When the (11-20) surface of Al5PAs3Sb (R3m) (6.1 Å film) is calculated with revTPSS, the calculated smallest direct gap is 0.186 eV.
We ran DFT-PBEsol on L10 NiPt (P4/mmm) and found that its formation energy is -0.09 eV per atom. Experimentally, Pt0.5Ni0.5 (alloy, Fm-3m) has a formation enthalpy of -9.264 kJ/mol (298 K, solid solution, from solid Pt and Ni).
We ran DFT-PBE on a slab cut parallel to the (110) plane of NiRu (about 9 Å thick ({100} on the underlying cubic axes), with Al for the outermost Ru) and found that its density of states within about 0.2 eV of the Fermi level is 1.030 states/eV per atom.
We ran PBE+D3(BJ) on Te substituting for Se (next to 3 Mo) in TaMoS2Se2 (P3m1) (1 in 8) (remark: doubtful) and found that its density of states within about 0.4 eV of the Fermi level is 0.365 states/eV per atom.
When a (11-20)-oriented rhombohedral ordered In0.5Ga0.25Al0.25N surface (R3m) (6.7 Å film) is calculated with DFT-PBE, the electron affinity is 4.42 eV.
We ran PBE+D3(BJ) on rhombohedral ordered In0.5Ga0.5Se (R3m) and found that its formation energy is -0.49 eV per atom.
When CsCl-type BrCs is calculated with DFT-PBEsol, the lattice constant a is 4.247 Å, the density is 4.614 g/cm³, the mean distance to the nearest neighbour is 3.678 Å and the shortest distance between two atoms is 3.678 Å. Experiment gives BrCs (Pm-3m) a = 4.29 Å (CsCl type (B2), 298 K) and a density of 4.43 g/cm³ (initial density of shock specimen).
We ran rev-vdW-DF2 on rocksalt InP and found that its volume is 21.4 Å³ per atom. When InP (F-43m) is measured, the volume is 25.27 Å³/atom (diffraction).
We ran DFT-r2SCAN on a neutral H vacancy in δ-TiH2 (Fm-3m) (48-atom cell) and found that its density of states within about 0.4 eV of the Fermi level is 0.460 states/eV per atom.
When a (11-20)-oriented rhombohedral ordered InP0.4As0.2Sb0.4 surface (R3m) (4.4 Å film) is calculated with WC, the ionization potential is 5.07 eV.
We ran DFT-PBEsol on Cu_Hf in baddeleyite-type HfO2 (25% Cu) and found that its net spin moment of the cell is 1 μB and its largest spin moment on one atom is 0.344 μB.
When triclinic Al4Li9 (P-1) is calculated with DFT (LDA) (remark: doubtful: it includes the strain energy of another functional's geometry), the formation energy is -0.17 eV per atom.